First-principles data

MgZnF4 (Cmmm) by PBE+D3 => theoretical bandgap 4.70 eV
Mo₃WSe₈ (Imm2, No. 44) by r²SCAN+rVV10 => average volume per atom 20.8 Å^3/atom
Cd₄Hg₄Te₇Se (P3m1, No. 156), +1.6% biaxial strain parallel to (101̄0) by Stillinger-Weber (force field) => average volume per atom 33.6 Å^3/atom
WS₂ (tungsten disulphide), nanosheet, in-plane ε_xx = ε_yy = +1% by CHGNet 0.3.0+D3(BJ) (machine-learned potential) => total energy per atom referenced to zero strain 3.482 meV atom⁻¹, average in-plane stress σ_2D (+ tensile, − compressive) 1.679 N/m
Co₅Ni (P2/m, No. 10) by GGA-PBEsol => magnetic moment per atom 1.46 Bohr magnetons per atom
HfReS₂Se₂ (P6̄m2, No. 187), at the lattice parameters of MoReS₂Se₂ by PBE+D3(BJ) => mean NN distance 2.499 Å, mean bond length between the Hf site and its 6 nearest neighbours 2.609 Å
B1 lead(II) telluride by HSE06@PBE => theoretical bandgap 1.14 eV [measured: band gap = 0.19 eV (rock salt, 4 K, earlier experiment)]
LiGaO2 (P4/mmm) by LDA (remark: without LO-TO splitting) => highest Γ-point phonon frequency 693 cm-1
Ba₂SrTi₃O₉ (P3̄m1, No. 164), [112̄0] axis strained by -3%, remaining dimensions unchanged by vdW-DF2 => theoretical smallest valence-to-conduction band gap at the same k-point 1.850 eV
ZrTi₃Si₄ (Pmmm, No. 47), uniaxial strain ε = +1% along [100] by GGA-PBEsol => lattice parameter a 3.721 Å, unit cell dimension b 4.236 Å, unit cell dimension c 7.620 Å, calculated density 4.799 g/cm^3, mean NN distance 2.640 Å, shortest Ti nearest-neighbour distance 2.608 Å
MoNiAl₂ (Fm3̄m, No. 225) by GGA-PBE => DOS near E_F (about ±0.2 eV) 0.836 states/eV per atom, avg. Fermi velocity v_F 4.004 10⁵ m/s, polarization-averaged intraband plasma energy 5.535 eV, orientationally averaged ρλ figure of merit 7.084 10⁻¹⁶ Ω m²
SnZnO₂ (P4mm, No. 99) by PBE+D3(BJ) => average volume per atom 16.8 Å^3/atom
ScBiAl2O6 (R3) by r²SCAN+rVV10 => theoretical bandgap 3.45 eV
monoclinic cobalt metagermanate, in the ferromagnetic phase by r²SCAN (remark: doubtful: two programs disagree under PBEsol) => mean NN distance 1.808 Å
Rb₂La₂Sb₂O (Imm2, No. 44) by MACE-MPA-0 (machine-learned potential) => average volume per atom 32.3 Å^3/atom
NaCl-type hafnium monocarbide, uniaxial strain ε = +0.5% along [001] by SevenNet-l3i5 (machine-learned potential) => total energy per atom referenced to zero strain 0.439 meV atom⁻¹, applied uniaxial stress (σ > 0 for tension) 2.218 GPa
Zn₂As₂O₇ (zinc pyroarsenate) (C2/m, No. 12), at the lattice parameters of Zn₂V₂O₇ by GGA-PBE => theoretical smallest valence-to-conduction band gap at the same k-point 1.916 eV
InSbSeTe₂ (P2₁/m, No. 11) by PBE+D3(BJ) => calculated density 6.543 g/cm^3, mean NN distance 2.867 Å, lattice parameter a 7.244 Å, unit cell dimension b 4.162 Å, unit cell dimension c 9.888 Å, lattice parameter β (conventional cell) 103.6 deg
MnGe₃SSe₃ (R3m, No. 160) by GGA-PBE (remark: doubtful: the gap is so narrow that the bands may be inverted) => orientationally averaged effective hole mass (harmonic average) 0.064 m_0
CoNiAl₂ (Imm2, No. 44) by GGA-PBE => average volume per atom 11.9 Å^3/atom
trechmannite (AgAsS₂), +2% biaxial strain parallel to (0001) by GGA-PBEsol => total energy per atom referenced to zero strain 2.865 meV atom⁻¹, average of the two in-plane principal stresses (tension taken as positive) 1.182 GPa
Zn₂In₂O₅, nanosheet by HSE06@PBE => electron affinity χ 6.49 eV
TaSbSe5 (Pm), at 1 GPa by LDA (remark: doubtful: it relaxed to a cell whose proportions differ from the given one's by over 8%) => average volume per atom 26.6 Å^3/atom
Au₂CoSn (C2/m, No. 12), at 0.5 GPa by MACE-MPA-0 (machine-learned potential) => average volume per atom 17.9 Å^3/atom
In5BN6 (Cm) by GGA-PBEsol => calculated density 6.779 g/cm^3, mean NN distance 1.949 Å, lattice parameter a 12.55 Å, unit cell dimension b 3.417 Å, unit cell dimension c 7.885 Å, lattice parameter β (conventional cell) 104.3 deg
InGa3AlSb5 (Imm2), +1.2% biaxial strain in the (001) plane by MACE-MPA-0 (machine-learned potential) => total energy per atom referenced to zero strain 1.704 meV atom⁻¹, average of the two in-plane principal stresses (tension taken as positive) 0.728 GPa
LiAgF₂ (Pmn2₁, No. 31) by PET-MAD-S 1.6+D3(BJ) (machine-learned potential) => average volume per atom 12.5 Å^3/atom
LaY (P6̄m2, No. 187), +3.6% (0001) biaxial strain, out-of-plane dimension fixed by GGA-PBEsol => mean NN distance 3.619 Å, shortest Y nearest-neighbour distance 3.619 Å, longest Y–X distance (X = first-shell neighbor) 3.741 Å
BiSbTe₃, nanosheet by r²SCAN (remark: doubtful) => E_vac − E_VBM 5.31 eV
Pb₃Nb₂SnO₉ (Cm, No. 8) by r²SCAN => E_f -2.06 eV per atom
In₆NAs₅ (P3m1, No. 156) by B3LYP (remark: doubtful: the run may have ended in a false, metastable or unconverged electronic or spin state) => theoretical bandgap 0.44 eV
Pb₃C₂Ge (P3m1, No. 156) by PET-OMAD-S (machine-learned potential) => elastic stiffness coefficient c44 12.68 GPa